cubic SrTiO3 (Pm-3m) by HSE → theoretical band gap 3.34 eV; vs experimental value: band gap = 3.2 eV (cubic perovskite)
CaZrNb₂O₈ (#5) by HSE06@PBE → theoretical band gap 5.15 eV
δ′-NbN (P63/mmc), (10-10) surface, 10.3 Å film by revPBE → theoretical band gap 0.00 eV; vs experimental value: bulk NbN (δ, cubic, Fm-3m): band gap = 0 eV (a metal, no gap)
K2RbCl3 (I4/mmm), (110) surface, 9.5 Å film by HSE06@PBE → theoretical band gap 6.15 eV
CSi2 (P-3m1), (10-10) surface, 8.3 Å film by rev-vdW-DF2 → theoretical band gap 0.00 eV
TiCuAl₄ (100) surface (#129), 4.0 Å thick film by GGA-PBE → theoretical band gap 0.00 eV
Zr, (11-20) slab, thickness ≈ 8 Å by r²SCAN → theoretical band gap 0.00 eV
Hf₅ZrN₆ (#12) by rev-vdW-DF2 → theoretical band gap 0.00 eV
Sc₂AlN₃ (#139) by r2SCAN0 → theoretical band gap 2.37 eV
rhombohedral GeSe (R3m) by GW (G₀W₀@PBE) (remark: doubtful) → theoretical band gap 0.17 eV; vs experimental value: GeSe (Pnma): band gap = 1.08 eV (indirect)
ordered AgCl₀.₅Br₀.₅ (#166) by GGA-PBEsol → theoretical band gap 0.55 eV
IrAgSi₂ (100) surface (#31), 3.6 Å thick film by rev-vdW-DF2 → theoretical band gap 0.00 eV
ordered AlP₀.₅As₀.₅ (11-20) surface (#156), 7.9 Å thick film by HSEsol → theoretical band gap 2.47 eV
YSc₂In₂N₅ (100) surface (#12), 14.0 Å thick film by GGA-PBE → theoretical band gap 0.00 eV
GaAl3O6 (R-3), (11-20) surface, 9.7 Å film by r²SCAN → theoretical band gap 3.82 eV; vs experimental value: GaAl3O6 (alloy, R-3c): band gap = 7.88 eV (film, XPS energy-loss onset)
YCl₃ (#12), atomically thin sheet, number of layers: 1 by rSCAN → theoretical band gap 5.52 eV